DFT results

[HSE06] trigonal PbGe4S5 (P3m1): calculated band gap = 0.46 eV
[r2SCAN] BeGeN2 (Pmc21): calculated band gap = 3.91 eV [experiment: band gap 4.9 eV (powder, diffuse reflectance)]
[r2SCAN+rVV10] orthorhombic Th2OsSi3 (Imm2): calculated band gap = 0.00 eV
[r2SCAN] orthorhombic IrPS (Pca21): calculated band gap = 1.93 eV
[HSE06] hexagonal LiBaBi (P-6m2): calculated band gap = 0.88 eV
[r2SCAN] Hg8Sb3O4F15 (P1): calculated band gap = 2.69 eV
[r2SCAN+rVV10] rhombohedral K2TaNbO6 (R3m): calculated band gap = 2.54 eV [experiment: KTa0.5Nb0.5O3 (alloy): band gap 3.6 eV]
[r2SCAN+rVV10] Li2ZnI4 (I-42m): calculated band gap = 3.91 eV